{"compound": "AlB3N4", "space_group": "Pmm2", "system": "at 3 GPa", "method": "GFN1-xTB (tight binding)", "volume [Å³ per atom]": 10}
{"compound": "B2 BePd", "method": "r2SCAN", "volume [Å³ per atom]": 11, "expt.": "volume = 11.13 Å³/atom (diffraction)"}
{"compound": "rhombohedral GaNbS4", "space_group": "R-3m", "method": "optB88-vdW", "volume [Å³ per atom]": 20}
{"compound": "hexagonal Na6CS", "space_group": "P-6m2", "method": "PBE", "volume [Å³ per atom]": 22}
{"compound": "B2 NiAl", "space_group": "Pm-3m", "system": "uniaxial strain ∥ [111]: +2%", "method": "PET-OMAD-S (machine-learned potential)", "volume [Å³ per atom]": 12, "expt.": "unstrained NiAl (Pm-3m): volume = 11.96 Å³/atom (diffraction)"}
{"compound": "monoclinic Cs2Fe4GeO9", "space_group": "C2", "method": "PBE+U", "volume [Å³ per atom]": 21}
{"compound": "orthorhombic MgZn2S3", "space_group": "Pmm2", "method": "r2SCAN", "volume [Å³ per atom]": 21}
{"compound": "trigonal Ga2AlN3", "space_group": "P3m1", "method": "PET-MAD-S 1.6 (machine-learned potential)", "volume [Å³ per atom]": 11}
{"compound": "orthorhombic Ta3VW2N6", "space_group": "Pmm2", "system": "+1.5% (001) biaxial strain", "method": "PBEsol", "volume [Å³ per atom]": 10}
{"compound": "4H-Ge", "system": "+1% (0001) biaxial strain", "method": "PET-OMat-S (machine-learned potential)", "volume [Å³ per atom]": 24, "expt.": "unstrained Ge (Fd-3m): volume = 22.63 Å³/atom (298 K, diffraction)"}
{"compound": "monoclinic LiBeN", "space_group": "P21/c", "method": "SevenNet-l3i5+D3(BJ) (machine-learned potential)", "volume [Å³ per atom]": 8, "expt.": "volume = 8.58 Å³/atom (diffraction)"}
{"compound": "otavite (CdCO3)", "space_group": "R-3c", "method": "PBE", "volume [Å³ per atom]": 12, "expt.": "volume = 11.39 Å³/atom (diffraction)"}
{"compound": "Fe4CoPt2Ni", "space_group": "R3m", "method": "LDA", "volume [Å³ per atom]": 12}
{"compound": "tetragonal Ba2ZrTiO6", "space_group": "P4/mmm", "system": "uniaxial strain ∥ [110]: +2.4%", "method": "MACE-MPA-0+D3(BJ) (machine-learned potential)", "volume [Å³ per atom]": 14}
{"compound": "cubic Li5BiO", "space_group": "F-43m", "system": "pressure: 8 GPa", "method": "PBE+D3(BJ)+SOC", "volume [Å³ per atom]": 14}
{"compound": "monoclinic W3MoS2Te6", "space_group": "Pm", "system": "uniaxial strain ∥ [100]: -1.2%", "method": "r2SCAN+D3(BJ)", "volume [Å³ per atom]": 24}